Calculated properties

Compound  Space group  Theory  Result  experiment
AlB2-type scandium diboride  -  r2SCANh  bulk modulus B_0 200 GPa  bulk modulus 196 GPa (powder, high-pressure X-ray diffraction)
aluminum nitride  F-43m, cubic  HSEsol  TO(Γ) frequency 673 cm⁻¹  zone-centre TO phonon 655 cm⁻¹ (zincblende)
rhombohedral bismuth selenide  -  LAK  bulk modulus B_0 27 GPa  bulk modulus 32.9 GPa (powder, equation-of-state fit)
chalcopyrite silver gallium selenide  -  vdW-DF-cx  volume per atom 25 Å³/atom  volume 24.26 Å³/atom (diffraction)
TiBe12  I4/mmm  RPBE  volume per atom 9 Å³/atom  -
NaCl-type barium oxide  -  r2SCANh  E_f -2.8 eV per atom  formation enthalpy -553.5 kJ/mol, or -2.868 eV/atom
D022 TiAl3  I4/mmm  B3LYP  lattice parameter a 3.834 Å; unit cell dimension c 8.686 Å  a = 3.85, c = 8.59 Å (D0_22)
A-type lanthanum oxide  -  vdW-DF2  volume per atom 18 Å³/atom  La2O3 (Ia-3): volume 18.62 Å³/atom (diffraction)
orthorhombic antimony selenide  Pnma, orthorhombic  BEEF-vdW, with its ensemble's spread  E_f -0.3 eV per atom  formation enthalpy -128.7 kJ/mol (298.15 K)
rock-salt barium sulfide  Fm-3m, cubic  BLYP  G (polycrystalline average) 23.3 GPa; Young's modulus (isotropic average) 58.1 GPa; effective isotropic Poisson ratio 0.244; elastic stiffness coefficient c11 78.7 GPa; elastic stiffness coefficient c12 17.4 GPa; elastic stiffness coefficient c13 17.4 GPa  -
vacancy-ordered double perovskite Rb2TeBr6  Fm-3m  vdW-DF2  E_f -1.1 eV per atom  -
indium(I) bromide  Cmcm, orthorhombic  AM05  lattice parameter a 4.539 Å; b-axis lattice constant 12.219 Å; unit cell dimension c 4.556 Å  a = 4.46, b = 12.39, c = 4.73 Å (diffraction, on the paper's own axes)